Computed values

Sc2CCl2 [#166] by r2SCAN+rVV10 -> volume 18.0 Å³/atom
Fe2O3 (diiron trioxide) [#11] by r2SCAN+U -> volume 11.8 Å³/atom [expt.: Fe2O3 (R-3c): volume = 10.06 Å³/atom (diffraction)]
RbTaF6 [R-3m] by r2SCAN meta-GGA -> volume 16.8 Å³/atom
As2TeSe2 [#5] by rev-vdW-DF2 -> volume 27.2 Å³/atom
gamma-LiFeO2 [I41/amd] by DFT (PBE) -> volume 9.2 Å³/atom
VMn5N4 [#65] by r2SCAN meta-GGA -> volume 10.6 Å³/atom
TiTa3Se2 [P4mm] by r2SCAN meta-GGA -> volume 19.2 Å³/atom
V16Cr3O18F2 [#2] by r2SCAN+U -> volume 10.4 Å³/atom
Pd5Au2Hg [I4/mmm] by DFT (PBE) -> volume 16.7 Å³/atom
CuKSiAs2 [#119] by r2SCAN+rVV10 -> volume 21.2 Å³/atom
BiMn2Sr2As3 [#44] by r2SCAN+rVV10 -> volume 24.6 Å³/atom
SnYbSr [#62] by DFT (PBE) -> volume 34.8 Å³/atom
GaSr2GeN [#11] by r2SCAN meta-GGA -> volume 23.4 Å³/atom
Dy3AlC [Pm-3m] by r2SCAN+rVV10 -> volume 22.9 Å³/atom
WPb3O6 [#7] by r2SCAN meta-GGA -> volume 16.3 Å³/atom
NbO2 (niobium(IV) oxide) [#141] by r2SCAN meta-GGA -> volume 11.8 Å³/atom [expt.: NbO2 (I41/a): volume = 11.68 Å³/atom (diffraction)]
LiMgF3 [R3c] by r2SCAN0 -> volume 9.7 Å³/atom
CuMnVO4 [Cmcm] by r2SCAN meta-GGA -> volume 11.4 Å³/atom [expt.: volume = 11.67 Å³/atom (293 K, diffraction)]
Bi2MnSc [#58] by r2SCAN meta-GGA -> volume 26.4 Å³/atom
In3Cd5Rb2O10 [#6] by r2SCAN meta-GGA -> volume 14.2 Å³/atom
ThCa2Na2O5 [#12] by r2SCAN meta-GGA -> volume 14.5 Å³/atom
VCoLiF6 [#102] by r2SCAN+U -> volume 11.1 Å³/atom
Li2KP [#59] by HSE06 hybrid DFT -> volume 21.6 Å³/atom
Rb3NCl6 [#71] by r2SCAN meta-GGA -> volume 33.3 Å³/atom
Nb9C8S2 [#164] by DFT (PBE) -> volume 12.9 Å³/atom
Ir2ThGe2 [#129] by r2SCAN meta-GGA -> volume 18.4 Å³/atom
MnAs (manganese monoarsenide) [#225] by HSE06 hybrid DFT -> volume 18.5 Å³/atom [expt.: MnAs (Pnma): volume = 16.73 Å³/atom (diffraction)]
ScTi2NbZn2 [P4/mmm] by DFT (PBE) -> volume 17.4 Å³/atom
CrCsBr2Cl [#60] by r2SCAN+rVV10 -> volume 30.3 Å³/atom
CrMn2Br2Cl4 [#14] by r2SCAN+U+rVV10 -> volume 23.3 Å³/atom
Mn2CeSi2 [#139] by DFT (PBE) -> volume 16.1 Å³/atom
AlZnGd6 [#123] by DFT (PBE) -> volume 28.5 Å³/atom